* La2PbS4 in I-42d, tetragonal, biaxially strained by -2.4% in the (110) plane: DFT-PBEsol harmonic mean of the directional hole effective masses 0.770 mₑ, energy relative to the unstrained structure 10.12 meV per atom, average in-plane stress (σ_xx + σ_yy)/2 (tensile > 0) -2.873 GPa
* TiMo2SnS8 in C2/m, monoclinic, biaxially strained by -0.8% in the (001) plane: DFT-PBE near-Fermi-level density of states (DOS, window half-width ≈ 0.4 eV) 0.487 states/eV per atom, energy relative to the unstrained structure 1.014 meV per atom, average in-plane stress (σ_xx + σ_yy)/2 (tensile > 0) -0.819 GPa
* LaY2LuO6 in Pm, monoclinic: DFT-PBEsol V/N 14 Å^3/atom
* vanadium pentasulfide (V2S5) in Cmmm, orthorhombic, at 1.5 GPa: TPSS near-Fermi-level density of states (DOS, window half-width ≈ 0.2 eV) 0.460 states/eV per atom, degree of spin polarisation around E_F 9.57 %, maximum local spin moment 0.701 μ_B
* CsLaSb2O7 in P4/mmm, tetragonal: r2SCAN+rVV10 (remark: doubtful: it includes the strain energy of another functional's geometry) enthalpy of formation -2.2 eV per atom
* GeSi2 in Imm2, orthorhombic: PW91 computed direct band gap 1.081 eV
* TiRu3O8 in Immm, orthorhombic, biaxially strained by +0.8% in the (001) plane: DFT-r2SCAN near-Fermi-level density of states (DOS, window half-width ≈ 0.4 eV) 0.642 states/eV per atom, energy relative to the unstrained structure 2.309 meV per atom, average in-plane stress (σ_xx + σ_yy)/2 (tensile > 0) 4.717 GPa
* Al2NP in P3m1, trigonal, lattice parameters set to Ga2NP values: DFT-PBE bulk modulus 88 GPa
* Zr2O3S in Pmm2, orthorhombic, biaxially strained by +1% in the (001) plane: DFT-PBE (remark: doubtful) harmonic mean of the directional hole effective masses 1.314 mₑ
* hafnium germanate (HfGeO4) in P-4m2, tetragonal: DFT-r2SCAN computed direct band gap 1.711 eV
* ScAl3O6 in P-3m1, trigonal: GW (G₀W₀@PBE) computed energy gap 6.5 eV
* antifluorite lithium oxide: GW (G₀W₀@PBE) computed energy gap 7.4 eV [experiment: band gap = 8.0 eV]
* Ba2FeNbO6 in P4/mmm: DFT-PBE (remark: not the ground state) magnetic moment per atom 0.4 μB per atom
* Bi2InN3 in P-3m1, trigonal: PET-OMat-S (machine-learned potential) enthalpy of formation 0.6 eV per atom
* Pb2TeSeO6 in Pm, monoclinic, uniaxially strained by -2% along [010]: DFT-PBEsol a 4.458 Å, unit cell dimension b 5.560 Å, cell parameter along the c axis 6.700 Å, crystallographic density D_x 7.419 g/cm3, mean nearest-neighbor separation 1.943 Å, minimum first-shell coordination distance d_min of O 1.705 Å
* CuAgCr2Ti2S8 in Imm2, orthorhombic, uniaxially strained by +2% along [100]: DFT-PBEsol maximum local spin moment 2.705 μ_B, energy relative to the unstrained structure 2.037 meV per atom, uniaxial normal stress (compression negative) 1.918 GPa
* Fe2Co3Ni3 in Fmmm, orthorhombic: PET-OMat-S (machine-learned potential) enthalpy of formation 0.0 eV per atom
* AgCuAl in P3m1, trigonal: PET-OMAD-S (machine-learned potential) V/N 15 Å^3/atom
* ordered RuNiGe0.75Si1.25 in Pm, monoclinic: MACE-MPA-0 (machine-learned potential) shear modulus (VRH average) 81.38 GPa, modulus of elasticity (Hill average) 209.9 GPa
* ordered Hf0.5Ti0.5N in Pmmn, orthorhombic, under biaxial strain of -3% in the (001) plane, other dimensions fixed: PET-MAD-S 1.6 (machine-learned potential) (remark: without LO-TO splitting) highest phonon wavenumber at q = 0 (without LO–TO splitting) 623 1/cm
* HfPdNi2Ge2 in P4mm, tetragonal, [100]–[001] shear strain: +1.2%: DFT-PBE near-Fermi-level density of states (DOS, window half-width ≈ 0.2 eV) 0.994 states/eV per atom
* alpha-silicon nitride, biaxially strained by +0.75% in the (0001) plane: DFT-PBE V/N 11 Å^3/atom [experiment: unstrained Si3N4 (P31c): volume = 10.49 Å³/atom (diffraction)]
* Al2CS in R3m, -1% biaxial strain in the (0001) plane: DFT-PBE relative change in the (0001) interplanar spacing 0.425 %
* PbGe in F-43m, cubic, lattice parameters set to SnGe values: MACE-MPA-0 (machine-learned potential) shear modulus (VRH average) 14.53 GPa, modulus of elasticity (Hill average) 41.20 GPa, elastic constant C11 93.19 GPa, elastic constant C12 78.81 GPa, elastic constant C44 23.19 GPa